r2SCAN meta-GGA gives Ag1 Sn1 Zn1 Zr1 (Pmmm, #47) a bulk modulus K of 104 GPa.
r2SCAN meta-GGA predicts that Ti2Nb3Cu2 (C2/m) has a bulk modulus K of 147 GPa.
r2SCAN meta-GGA gives Au1 N2 Zr4 (Cmcm, #63) a bulk modulus K of 186 GPa.
r2SCAN meta-GGA predicts that Al3 Au4 Ca2 (Cmce, #64) has a bulk modulus K of 89 GPa.
r2SCAN meta-GGA gives As1 Ge5 Y8 (I-4, #82) a bulk modulus K of 72 GPa.
In the lab, Mo2B (I4/mcm) shows a bulk modulus of 310 GPa (powder, XRD in a diamond anvil cell to 40 GPa). r2SCAN meta-GGA gives tetragonal Mo2B (I4/mcm, #140) a bulk modulus K of 305 GPa.
r2SCAN meta-GGA gives ZrNbNi6 (P-6m2) a bulk modulus K of 210 GPa.
r2SCAN meta-GGA gives Au5 Hf1 (C2/m, #12) a bulk modulus K of 148 GPa.